Q: What does r2SCAN+D3(BJ) give for the Cd4HgS4Se(11-20) surface (R3m) (8.3 Å film)?
A: The valence band maximum below the vacuum level is 6.07 eV.

Task: estimate the r2SCAN result for the MnCoGa(110) surface (I4mm) (8.3 Å film).
Answer: work function Φ 4.62 eV

Q: What does vdW-DF-C09 give for neutral interstitial boron in Ti3MoSi4 (Cmc21) (32-atom cell)?
A: The electronic DOS in a window of about ±0.4 eV centered on the Fermi energy is 0.565 states/eV per atom.

Q: What does SCAN+rVV10 give for Te substituting for Al in MgAl2O4 (Cmcm) (1 in 12)?
A: The net spin magnetisation per cell is 0.999 Bohr magnetons and the largest local magnetic moment (spin contribution) is 0.347 Bohr magnetons.

Q: What does rVV10 give for Zr2TaSe5Te (Cm)?
A: The heat of formation is -1.01 eV/atom.

Task: estimate the HSE06 result for Ca2BiTaO6 (R-3).
Answer: calculated largest energy gap near the Fermi level 3.465 eV and calculated occupied-unoccupied gap 3.465 eV

Task: estimate the r2SCAN result for the ScFe6Ge6(10-11) surface (P6/mmm) (11.3 Å film) (remark: not the ground state).
Answer: calculated bandgap 0.00 eV

Task: estimate the PBEsol result for substitutional aluminum on the silicon site in palladium silicide (Pd2Si) (Fm-3m) (1 in 8).
Answer: electronic DOS in a window of about ±0.4 eV centered on the Fermi energy 0.420 states/eV per atom

Task: estimate the PBEsol result for neutral interstitial hydrogen in TlTaF6 (R-3) (32-atom cell, from the pure elements).
Answer: E_form 2.16 eV

Q: What does r2SCAN give for NdTl3 (Pm-3m)?
A: The electronic DOS in a window of about ±0.4 eV centered on the Fermi energy is 1.359 states/eV per atom and the largest local magnetic moment (spin contribution) is 3.360 Bohr magnetons.

Q: What does PBEsol give for Ag3Br2Cl2 (P-1)?
A: The bulk modulus is 29 GPa.

Q: What does MS1 give for the NaAg2TlSe2(11-20) surface (P-3m1) (6.7 Å film)?
A: The electron affinity χ is 3.85 eV.

Task: estimate the r2SCAN result for the Li3In2(10-11) surface (R-3m) (3.9 Å film).
Answer: electronic DOS in a window of about ±0.2 eV centered on the Fermi energy 0.638 states/eV per atom

Q: What does r2SCAN give for SmRh (Pm-3m)?
A: The bulk modulus is 84 GPa.

Task: estimate the mTASK result for a 2D slab of ZrTeSe4 (P2/m) (2 layers).
Answer: valence band maximum below the vacuum level 5.65 eV

Task: estimate the PBEsol+DMFT result for MgVCo2 (P4/mmm).
Answer: max. long-lived d moment (PM state) 0.399 Bohr magnetons, largest instantaneous d-shell magnetic moment 1.861 Bohr magnetons and quasiparticle mass enhancement factor m*/m_b 1.695

Q: What does r2SCAN+SOC give for the MoPd5(010) surface (Cmmm) (17.4 Å film)?
A: The work function Φ is 4.52 eV.

Task: estimate the TASK result for O substituting for F (site 2 of 2) in LiVF6 (C2/m) (16.7% O).
Answer: net spin magnetisation per cell 1 Bohr magnetons and largest local magnetic moment (spin contribution) 0.830 Bohr magnetons

Q: What does PBEsol give for Ga substituting for Hg in HgGeSe (P3m1) (16.7% Ga)?
A: The electronic DOS in a window of about ±0.4 eV centered on the Fermi energy is 0.288 states/eV per atom.

Task: estimate the HSE06 result for Fe2Co3Ni3 (P-1).
Answer: electronic DOS in a window of about ±0.4 eV centered on the Fermi energy 0.318 states/eV per atom, spin polarization ratio near the Fermi energy -34.47 % and largest local magnetic moment (spin contribution) 3.052 Bohr magnetons

Q: What does HSE06 give for InAlPSb (Cc)?
A: The heat of formation is -0.36 eV/atom.

Task: estimate the PET-OMat-S (machine-learned potential) result for the BaCaNi(010) surface (P21/m) (10.4 Å film).
Answer: γ_surf 0.42 J m⁻²

Task: estimate the PBEsol result for Ir3PtNi4Si8 (Pm).
Answer: electronic DOS in a window of about ±0.4 eV centered on the Fermi energy 0.253 states/eV per atom

Q: What does MACE-MPA-0 (machine-learned potential) give for Ag3In (Pmmn)?
A: The V/N is 18.9 Å³/atom.
As measured, Ag3In (Pm-3m) has a volume of 17.79 Å³/atom (diffraction).

Task: estimate the PBEsol result for Sc3Mn2IrSnGe2 (Amm2).
Answer: V/N 17.0 Å³/atom

Task: estimate the HSE06 result for substitutional silver on the cadmium site (site 2 of 2) in AcCd2BiO6 (R3) (1 in 6) (remark: doubtful: it includes the strain energy of another functional's geometry).
Answer: energy of substitution 3.11 eV

Q: What does r2SCAN give for a neutral missing silicon atom in Sc2Zn3Si (Fmmm) (36-atom cell, from the pure elements)?
A: The E_form is 2.26 eV.

Q: What does PBEsol give for Pd8BiP3 (Cm)?
A: The heat of formation is -0.44 eV/atom.

Q: What does r2SCAN give for Hf2Ti3Si4 (P21/c)?
A: The a is 6.781 Å, the b lattice parameter is 6.773 Å and the unit-cell edge length c is 6.594 Å.

Q: What does HSE06 give for NaScAsPO7 (P1)?
A: The heat of formation is -2.43 eV/atom.

Task: estimate the HSE06 result for the Ti3MoC3(001) surface (Cmcm) (6.4 Å film) (remark: doubtful: it includes the strain energy of another functional's geometry).
Answer: γ_surf 1.91 J m⁻²

Task: estimate the HSE06 result for the Ba2CaMoO6(010) surface (C2/m) (5.9 Å film).
Answer: electron affinity χ 1.86 eV